With BLYP, we obtain for Mg3ZnSi4N8 (P1) an average volume per atom of 11.1 Å^3/atom.
With MEAM (force field), we obtain for Mn2FeNi (P4/mmm) an average volume per atom of 11.9 Å^3/atom.
With r2SCAN+D3(BJ), we obtain for Hg2TeO4 (P2/c) an average volume per atom of 18.7 Å^3/atom.
Calculations on VBGe2 (P3m1) with PET-MAD-S 1.6 (machine-learned potential) yield an average volume per atom of 15.1 Å^3/atom.
With DFT-PBE, we obtain for ordered CdSe0.75S0.25 (Cm) an average volume per atom of 28.9 Å^3/atom.
Calculations on MgZnScAl3O8 (R3m) with DFT-PBEsol yield an average volume per atom of 10.1 Å^3/atom.
Calculations on CdSiCS (P3m1) with PET-OMAD-S (machine-learned potential) yield an average volume per atom of 15.4 Å^3/atom.
With SevenNet-0+D3(BJ) (machine-learned potential), we obtain for ordered W0.5Mo0.5S1.25Se0.75 (Cm) an average volume per atom of 18.2 Å^3/atom.
With PET-OMAD-S (machine-learned potential), we obtain for ordered Ge0.5Si0.5O2 (P-421m) an average volume per atom of 8.6 Å^3/atom.
Calculations on BiSbSe2Te (C2/m) with PBE+D3(BJ) yield an average volume per atom of 29.0 Å^3/atom.
Calculations on ordered Ta0.5Nb0.5WMo (Amm2) with SevenNet-0 (machine-learned potential) yield an average volume per atom of 16.7 Å^3/atom.
Calculations on ordered AlAs0.5Sb0.5 (P3m1) with DFT-PBEsol yield an average volume per atom of 26.0 Å^3/atom.
Calculations on ordered InP0.25As0.75 (Cm) with optB88-vdW yield an average volume per atom of 29.2 Å^3/atom.
Calculations on anatase TiO2 (I41/amd) with DFT-PBEsol yield an average volume per atom of 11.3 Å^3/atom. Experimentally, TiO2 (I41/amd) has a volume of 11.17 Å³/atom (diffraction).
Calculations on MoW2O9 (Cmmm) with MACE-MPA-0 (machine-learned potential) yield an average volume per atom of 15.6 Å^3/atom.
Calculations on Zr2GeSi3N8 (R-3m) with DFT-PBEsol yield an average volume per atom of 10.3 Å^3/atom.
Calculations on InAlN2 (R-3m) with DFT-PBEsol yield an average volume per atom of 10.4 Å^3/atom.
With DFT-PBE, we obtain for ordered Ba0.5Sr0.5Te (P4/mmm) an average volume per atom of 41.2 Å^3/atom.
Calculations on PdPb4 (Ccce) with DFT-PBEsol yield an average volume per atom of 26.8 Å^3/atom.
With PBE+D3(BJ), we obtain for ordered Hf0.75Zr0.25Se2 (P-3m1) an average volume per atom of 24.3 Å^3/atom.
With DFT-PBEsol, we obtain for TiNbGe2 (Cmmm) an average volume per atom of 16.0 Å^3/atom.
Calculations on CoRu (P4/mmm) with PET-OMat-S (machine-learned potential) yield an average volume per atom of 12.2 Å^3/atom.
Calculations on Cr (Im-3m) with DFT-PBEsol (remark: doubtful) yield an average volume per atom of 11.1 Å^3/atom. Measurements on it find a volume of 11.99 Å³/atom (diffraction).
Calculations on ordered PbS0.6Te0.4 (R-3m) with DFT-PBEsol yield an average volume per atom of 28.5 Å^3/atom.